DFT results

PBEsol+D3 gives Cd4TeSe3 in P-43m, No. 215 a calculated direct gap E_g,dir of 0.610 eV. DFT-PBEsol predicts that HfZr2SiO8 in I-4 has a calculated direct gap E_g,dir of 4.225 eV. HSE06@PBE gives In3GaP4 in P3m1, No. 156 a calculated direct gap E_g,dir of 1.126 eV. In the lab, In0.75Ga0.25P (P63mc) shows a band gap of 1.6 eV (nanostructure, 10 K, photoluminescence assigned to band-to-band emission). PBEsol+U+D3(BJ) gives MgSnO2 in P4mm, No. 99 (at a pressure of 2 GPa) a calculated direct gap E_g,dir of 1.675 eV. PBE+SOC gives a sheet of AlNbAs2I2 a calculated direct gap E_g,dir of 0.618 eV. B3LYP predicts that Sr2SnTiO6 in P4/mmm, No. 123 (starting from the P4mm structure) has a calculated direct gap E_g,dir of 4.042 eV. GW (G₀W₀@PBEsol) gives wurtzite indium phosphide in P63mc, No. 186 (-0.8% [1-100] uniaxial strain) a calculated direct gap E_g,dir of 1.187 eV. Experimentally, InP (P63mc) has a band gap of 1.42 eV (nanostructure, 300 K, photoluminescence). HSE06@PBE predicts that Mo4S3Te5 in Cm, No. 8 (-2.25% [100] uniaxial strain) (remark: doubtful) has a calculated direct gap E_g,dir of 0.731 eV. HSE06@PBE predicts that InAl3O6 in Cm (+0.5% biaxial strain in the (001) plane) has a calculated direct gap E_g,dir of 4.988 eV. PBEsol+SOC predicts that GaAl6SbAs6 in Cm, No. 8 has a calculated direct gap E_g,dir of 1.005 eV. GW (G₀W₀@PBE) gives 4H-SiC in P63mc (-2.4% biaxial strain in the (0001) plane, other dimensions held) a calculated direct gap E_g,dir of 4.215 eV. Experiment gives unstrained SiC (3C, F-43m) a smallest direct gap of 6.0 eV (298 K). GW (G₀W₀@PBE) predicts that A-type lanthanum oxide ((0001) biaxial strain, ε = +1%) has a calculated direct gap E_g,dir of 5.296 eV. Measurements on La2O3 (C-form, Ia-3) find an optical gap of 5.6 eV (film, onset of strong absorption, UV absorption edge). HSE06+D3(BJ)-ATM predicts that HfTi3O8 in C2/m, No. 12 (+0.8% [001] uniaxial strain) has a calculated direct gap E_g,dir of 3.456 eV. HSE06@PBE predicts that a sheet of HfSSe has a calculated direct gap E_g,dir of 2.623 eV. DFT-HSE06 predicts that ZnBi2TiO6 in Amm2, No. 38 has a calculated direct gap E_g,dir of 4.267 eV. DFT (LDA) predicts that PbMgSeTe in R3m, No. 160 has a calculated direct gap E_g,dir of 0.831 eV. DFT-PBE predicts that zincblende cadmium selenide (-1.5% [001] uniaxial strain) has a calculated direct gap E_g,dir of 0.451 eV. When unstrained CdSe (zincblende, F-43m) is measured, the band gap is 1.7 eV (300 K). HSE06@PBE predicts that zinc metastannate in R32, No. 155 (-3.6% (0001) biaxial strain, out-of-plane dimension fixed) has a calculated direct gap E_g,dir of 3.217 eV. In experiments on unstrained ZnSnO3 (R-3), the optical gap is 3.7 eV (at an unstated temperature, by optical absorption). GW (G₀W₀@PBE) predicts that ScGa2AlN4 in P3m1, No. 156 ((0001) biaxial strain, ε = +3.6%) has a calculated direct gap E_g,dir of 2.870 eV. PBE+SOC gives GeTeO4 in Cmmm, No. 65 (at the lattice parameters of ZrTeO4) a calculated direct gap E_g,dir of 1.005 eV. r²SCAN0 predicts that MgZn3O4 in R3m has a calculated direct gap E_g,dir of 3.844 eV. In experiments on MgZn3O4 (alloy, P63mc), the band gap is 3.83 eV (film, optical absorption). PBE+D3(BJ) gives BiSbSe2Te in C2/m, No. 12 (-1% [001] uniaxial strain) a calculated direct gap E_g,dir of 0.242 eV. In experiments on unstrained BiSbSe2Te (alloy, R-3m), the band gap is 0.16 eV (300 K, onset of infrared transmittance). DFT-HSE06 gives WMoSeTe2S in P3m1, No. 156 a calculated direct gap E_g,dir of 1.234 eV. GW (G₀W₀@PBE) predicts that Ga4Se3S in P3m1, No. 156 has a calculated direct gap E_g,dir of 1.807 eV.